DFT results

La₂Ni₃Zn₅ (P4̄m2, no. 115), point defect V_Ni⁰ (4-fold site), vs. pure elements, 30 atoms/cell by r2SCAN -> E_f 0.78 eV
PtTiNb₂S₈ (P3m1, no. 156), point defect Sᵢ⁰, vs. pure elements, 36 atoms/cell by HSE06+D3(BJ) (remark: doubtful: it includes the strain energy of another functional's geometry) -> E_f 1.05 eV
CdZnSSe (P3m1) by r2SCAN+D4 -> calculated largest spacing between adjacent energy levels near the Fermi level 1.226 eV, calculated E_gap (HOMO-LUMO) 1.226 eV [expt.: Cd0.5Zn0.5S0.5Se0.5 (wurtzite, P63mc): band gap = 2.45 eV (film, 300 K, optical transmission)]
TlCdSbBr₆ (P312, no. 149), (112̄0) face, film thickness 7.1 Å by rev-vdW-DF2 -> CBM depth below vacuum 3.88 eV
CsSnBi (P6₃mc, no. 186) by PET-MAD-S 1.6 (machine-learned potential) (remark: without LO-TO splitting) -> highest Γ-point phonon frequency 134 cm⁻¹
CsNaSb (I4/mmm, no. 139) by PBEsol -> volume 40.6 A^3/atom
Ga₂Al₃ (R3̄m, no. 166), (101̄1) face, film thickness 10.0 Å by r2SCAN+SOC -> work function 4.28 eV
CsTiTe2 (C2/c), neutral Cs interstitial, 32-atom cell by r2SCAN -> net spin magnetic moment per cell 9 μ_B, largest single-site spin moment (m_max) 1.159 μ_B
MgCd₃Te₄ (Cm, no. 8), point defect Ga_Cd (site 2 of 3), substitution level 1/12 by PBE0 -> calculated E_gap (HOMO-LUMO) 0.000 eV
Sn5Ge6Si5 (P1), neutral Sn-on-Ge antisite (site 5 of 6), 32-atom cell by HSE06 -> calculated largest spacing between adjacent energy levels near the Fermi level 0.294 eV, calculated E_gap (HOMO-LUMO) 0.294 eV
BaMg₂LaCo (P4/mmm, no. 123), point defect V_La⁰, 30 atoms per supercell by HSE06 -> density of states within about 0.4 eV of the Fermi energy 0.591 states/eV per atom
Pb₃Sn₂Se₄Te (R3m, no. 160), (112̄0) face, film thickness 6.5 Å by r2SCAN+rVV10 -> valence band maximum below the vacuum level 4.62 eV